When a neutral Ga vacancy defect (next to 2 As and 2 Sb) in orthorhombic InGa3Sb3As in Amm2, no. 38 (32 atoms per supercell, pure elements as reference) is calculated with MACE-MPA-0 (machine-learned potential), the energy of formation is 1.3 eV.

When fcc Cu is calculated with PBE+D4, the mean density of states in a window of roughly ±0.4 eV centred on E_F is 0.280 states/eV per atom.

When C substituting for N (site 7 of 8) in monoclinic GeSi5N8 in Pm, no. 6 (substitution level 1/16) is calculated with mBJ, the theoretical ε(lowest unoccupied) − ε(highest occupied) is 2.666 eV.

When a sheet of CrPSe4 in C2/m (2 layers) is calculated with rev-vdW-DF2, the largest atomic spin magnetic moment is 2.800 μ_B.

When the (110) orthorhombic AgBiO2 surface in Pmc2_1, no. 26 (3.5-Å-thick slab) is calculated with PBE, the avg. NN distance r_NN is 2.113 Å, the distance between the top and bottom atomic planes of the slab is 2.288 Å and the minimum atomic pair distance r_min is 2.033 Å.

When AuCu3-type YSn3 in Pm-3m is calculated with r2SCAN, the formation energy per atom is -0.4 eV/atom. When it is measured, the formation enthalpy is -209.2 kJ/mol, or -0.5421 eV/atom (calorimetry).

We ran PBEsol on the (100) tetragonal Na3In surface in I4/mmm, no. 139 (9.7-Å-thick slab) and found that its surface energy is 0.3 J/m2.

When the (010) orthorhombic Au2O3 surface in Fdd2, no. 43 (12.8-Å-thick slab) is calculated with PBE (remark: doubtful: it includes the strain energy of another functional's geometry), the surface energy is 1.2 J/m2.

When the (110) orthorhombic CoNi2Cu surface in Pmm2, no. 25 (6.0-Å-thick slab) is calculated with PBEsol, the work function Φ is 5.1 eV.

When a neutral S vacancy in a sheet of GaS (36-atom cell, Ga-rich) is calculated with PBE+D3 (remark: doubtful: it includes the strain energy of another functional's geometry), the energy of formation is 1.6 eV.

When the (010) orthorhombic Y2Sc3N5 surface in Immm, no. 71 (4.7-Å-thick slab) is calculated with PBEsol, the avg. NN distance r_NN is 2.161 Å, the distance between the top and bottom atomic planes of the slab is 2.450 Å and the minimum atomic pair distance r_min is 2.081 Å.

When a neutral O interstitial in NbMoAl6 in P4/mmm (32-atom cell) is calculated with r2SCAN (remark: doubtful), the mean density of states in a window of roughly ±0.4 eV centred on E_F is 0.335 states/eV per atom.

We ran PBE on the (100) surface of CeRuPO in P4/nmm (6.0 Å film) and found that its spin polarization P close to the Fermi level is 67.90 % and its largest atomic spin magnetic moment is 0.568 μ_B.

We ran r2SCAN on orthorhombic Ti3SiO8 in C222, no. 21 (remark: doubtful: it includes the strain energy of another functional's geometry) and found that its excess enthalpy over a mechanical mixture of I41/amd TiO2 and I41/amd SiO2 is 30.97 meV atom⁻¹.

We ran LDA on monoclinic InAlGa2As3Sb in Cm, no. 8 (remark: doubtful: it includes the strain energy of another functional's geometry) and found that its formation energy per atom is -0.3 eV/atom.

We ran PBE on the (100) surface of In2SeS in Pmn21 (8.2 Å film) and found that its surface energy is 0.4 J/m2.

When the (010) orthorhombic MnFe2Co2 surface in Imm2, no. 44 (5.2-Å-thick slab) is calculated with PBEsol (remark: doubtful), the mean density of states in a window of roughly ±0.2 eV centred on E_F is 1.488 states/eV per atom, the spin polarization P close to the Fermi level is -34.14 % and the largest atomic spin magnetic moment is 2.993 μ_B.

We ran PBEsol on a neutral Al vacancy defect (site 2 of 4) in monoclinic Al4P3As in Cm, no. 8 (32-site supercell) (remark: doubtful: the moment doesn't fit the electron count, so bands are partly filled on this k-mesh) and found that its net spin magnetisation per cell is 1.109 μ_B and its largest atomic spin magnetic moment is 0.120 μ_B.

We ran PET-MAD-S 1.6 (machine-learned potential) on the (11-20) surface of Sn2SiGe3 in P3m1 (8.4 Å film, hydrogen-capped) and found that its surface energy referenced to the bulk and molecular H2 is 0.415 J/m2.

We ran PBE on the (110) surface of TiRuNiAl in P4mm (6.4 Å film) and found that its work function Φ is 4.7 eV.

When the (100) orthorhombic HfSnO4 surface in Cmmm, no. 65 (13.6-Å-thick slab) is calculated with PBEsol, the avg. NN distance r_NN is 2.025 Å, the distance between the top and bottom atomic planes of the slab is 12.97 Å and the minimum atomic pair distance r_min is 1.966 Å.

When the (110) surface of D03 Fe3Co in Fm-3m (8.0 Å film) is calculated with PBE, the surface energy is 2.4 J/m2.

We ran PBEsol on a neutral La vacancy defect in tetragonal LaSbTe in P4/nmm, no. 129 (24 atoms per supercell, pure elements as reference) and found that its energy of formation is 6.0 eV.

We ran PBE on a neutral Ge-on-C antisite in Si2CGe in P3m1 (36-atom cell, from the pure elements) and found that its energy of formation is -0.7 eV.